DFT results

* tetragonal MgPb4Se4Te in I4mm: PET-OMat-S (machine-learned potential) volume 30 Å³/atom
* orthorhombic CBr2Se4 in Pna21: rVV10 volume 27 Å³/atom; vs experiment: volume = 26.82 Å³/atom (diffraction)
* trigonal Ni2Ag2In5Bi in P3m1: DFT (LDA) volume 20 Å³/atom
* tetragonal Co4Si5 in I4/mmm: DFT-PBEsol volume 11 Å³/atom
* Ti3GaC in Pm-3m, -3% biaxial strain in the (001) plane: vdW-DF volume 14 Å³/atom
* hexagonal Zr4GaCdC2 in P-6m2: PET-MAD-S 1.6 (machine-learned potential) volume 18 Å³/atom
* monoclinic C4OS5 in Pc, at 2 GPa: HSE06+D3 volume 17 Å³/atom; vs experiment: C4OS5 (Pc) at ambient pressure: volume = 18.66 Å³/atom (294 K, diffraction)
* monoclinic C2H8MgN2O4S2 in P21/c, at 8 GPa: r2SCAN+D3(BJ) volume 9 Å³/atom
* RhIn3 in P42/mnm, +1.5% biaxial strain in the (110) plane: DFT-r2SCAN volume 23 Å³/atom
* rhombohedral La2Rh3Hg in R-3m: r2SCAN+D3(BJ)-ATM volume 20 Å³/atom
* Cu3Au-type PdCu3, uniaxially strained by -3% along [111]: WC volume 12 Å³/atom; vs experiment: unstrained PdCu3 (Pm-3m): volume = 12.56 Å³/atom (diffraction)
* rhombohedral IrCo2NiGa4 in R-3m: HSE12s (remark: doubtful) volume 13 Å³/atom